1. CrSiP2N6 (C2/c): DFT-r2SCAN heat of formation -0.63 eV per atom
2. CaAuIn (Pnma): DFT-r2SCAN heat of formation -0.77 eV per atom
3. Ce2ThN (P4/nmm): DFT-r2SCAN heat of formation -0.79 eV per atom
4. KFeO2 (I-4): r2SCAN+U heat of formation -1.72 eV per atom; vs experiment: KFeO2 (Pbca): formation enthalpy -691 kJ/mol (298 K, thermochemical tables)
5. Rb2Mo3As3 (P-6m2): r2SCAN+rVV10 heat of formation -0.41 eV per atom
6. HfIBr2 (Amm2): HSEsol heat of formation -1.33 eV per atom
7. AgFeF4 (R3): DFT-r2SCAN heat of formation -2.12 eV per atom
8. Ba2GeS4 (Pnma): r2SCANh heat of formation -1.73 eV per atom
9. SrPb3 (P63/mmc): DFT (LDA) heat of formation -0.39 eV per atom
10. brownmillerite-type Sr2In2O5: DFT-PBE heat of formation -2.09 eV per atom
11. TiV2Mn2 (P4/nmm): DFT-r2SCAN heat of formation -0.13 eV per atom
12. Rb2SiF6 (Fm-3m): r2SCAN+rVV10 heat of formation -3.46 eV per atom; vs experiment: formation enthalpy -3.268 eV/atom (single crystal, 298 K)
13. LaF3 (P63/m): DFT-r2SCAN heat of formation -4.46 eV per atom; vs experiment: LaF3 (P-3c1): formation enthalpy -1700 kJ/mol, or -4.405 eV/atom
14. Mn3AuN (Pm-3m): DFT-r2SCAN heat of formation -0.50 eV per atom
15. CsB3Br3 (Fm-3m): DFT-PBE heat of formation -0.66 eV per atom
16. K2LiCoCl6 (C2/m): r2SCAN+rVV10 heat of formation -1.74 eV per atom